With HSEsol, we obtain for stannite copper cadmium germanium sulfide a computed band gap of 1.54 eV. When Cu2CdGeS4 (orthorhombic wurtzite-like, Pmn21) is measured, the band gap is 2.05 eV (quoted from earlier experiment).

Calculations on LuAu4 [I4/m] with DFT-PBEsol yield a near-Fermi-level density of states (DOS, window half-width ≈ 0.4 eV) of 0.253 states/eV per atom.

With BEEF-vdW, we obtain for CaPtCuGa2(100) [I-4m2] (film 8.2 angstroms in thickness) (remark: doubtful: it includes the strain energy of another functional's geometry) a γ_surf of 0.86 J/m².

Calculations on SrMg3Cu(001) [P2_1/m] (film 13.7 angstroms in thickness) with DFT-HSE06 yield a computed band gap of 0.00 eV.

With DFT-PBEsol, we obtain for a (100)-oriented slab of Ag4Al3 (≈11-Å-thick layer, film plane {211} in the underlying cubic frame, outermost Ag exchanged for Cu) a work function of 4.56 eV.

With DFT-HSE06, we obtain for SrLa2(10-11) [P-3m1] (film 18.6 angstroms in thickness) a work function of 2.63 eV.

Calculations on Cs4CaF5(001) [I4/m] (film 4.5 angstroms in thickness) with DFT-PBEsol (remark: doubtful) yield a near-Fermi-level density of states (DOS, window half-width ≈ 0.2 eV) of 0.272 states/eV per atom.

Calculations on the (10-11) surface of BaCa2P2 [P-3m1] (14.5 Å film) with DFT-HSE06 yield a computed min. direct gap of 2.277 eV.

With r2SCAN+SOC, we obtain for a Ba substitutional on Sr (Ba_{Sr}) (11-fold site) in Sr3Sn4Sb [I4/mcm] (1/12 substitution) a near-Fermi-level density of states (DOS, window half-width ≈ 0.4 eV) of 0.446 states/eV per atom.

With DFT-r2SCAN, we obtain for a neutral missing Al atom (v_{Al}) (next to 4 Al, 2 Cu, 6 Ni and 2 Ti) in TiNi2CuAl2 [Amm2] (24-atom supercell) a near-Fermi-level density of states (DOS, window half-width ≈ 0.4 eV) of 0.605 states/eV per atom.

Calculations on Pd4Cu3Ga2(10-10) [P-3m1] (film 7.2 angstroms in thickness) with DFT-r2SCAN yield a work function of 4.53 eV.

With MACE-MPA-0 (machine-learned potential), we obtain for SrCa2Pd2 [P4/mbm] a compression modulus of 35 GPa.

Calculations on a Sb substitutional on Bi (Sb_{Bi}) in CsGeBiBr6 [P312] (25% Sb-doped) with DFT-HSE06 yield a unit-cell parameter a of 7.350 Å, a c lattice constant of 8.176 Å, a ⟨d⟩ from the doped site to its 6 NNs of 2.817 Å and an atomic volume change ΔΩ/Ω_0 of -0.521 %.

With DFT-r2SCAN, we obtain for fergusonite lanthanum orthoniobate [C2/c] a computed widest band gap in the vicinity of the Fermi level of 4.229 eV and a computed gap between the highest occupied and lowest unoccupied levels of 4.229 eV. When it is measured, the band gap is 4.35 eV (monoclinic fergusonite, powder, UV-vis diffuse reflectance).

With DFT-HSE06, we obtain for MnNi4Si4Ge2 [C2] a computed band gap of 0.00 eV.

Calculations on a neutral Ge-on-Sn antisite in GeSiCSn [I212121] (32-atom cell) with DFT-HSE06 yield a maximum host-atom displacement of 0.148 Å.

Calculations on an Au substitutional on Hg (Au_{Hg}) (site 4 of 4) in Hg7STe6 [I-4m2] (1/14 substitution) with DFT (LDA) (remark: doubtful) yield a net spin magnetic moment per cell of 0.001 Bohr magnetons and a maximum local spin moment of 0.000 Bohr magnetons.

With optPBE-vdW, we obtain for CrPd5Au6(001) [Immm] (film 17.9 angstroms in thickness) (remark: not the ground state) a near-Fermi-level density of states (DOS, window half-width ≈ 0.2 eV) of 0.723 states/eV per atom, a spin polarisation in the vicinity of the Fermi level of 37.45 % and a maximum local spin moment of 3.447 Bohr magnetons.

Calculations on Ta3Si2 [P4/mbm] with SCAN+rVV10 yield a near-Fermi-level density of states (DOS, window half-width ≈ 0.4 eV) of 0.491 states/eV per atom.

Calculations on BaPtZn3(100) [I4mm] (film 4.4 angstroms in thickness) with DFT (LDA) (remark: doubtful: the cells may differ in a second way, such as a distortion that only some of them made, so their differences needn't come from the stated change) yield a work function of 1.94 eV.

Calculations on a Pt substitutional on Ir (Pt_{Ir}) in IrNiCu2Al4 [Cmm2] (1/4 substitution) with DFT-PBEsol yield a substitution energy of 0.06 eV.

Calculations on a neutral missing Cu atom (v_{Cu}) in PdAu3Cu2In3 [P-62m] (27-atom supercell, elemental reference states) with r2SCAN+SOC (remark: doubtful: it includes the strain energy of another functional's geometry) yield a defect formation energy of -0.18 eV.

With r2SCAN+rVV10, we obtain for ScAu3O6 [P-1] (remark: doubtful: it includes the strain energy of another functional's geometry) a formation energy from the elements of -1.12 eV atom⁻¹.

With rVV10, we obtain for a neutral Se vacancy (site 1 of 3) in Mo4S4Se3Te [Cm] (24-atom cell) (remark: doubtful) a net spin magnetic moment per cell of 0.124 Bohr magnetons and a maximum local spin moment of 0.042 Bohr magnetons.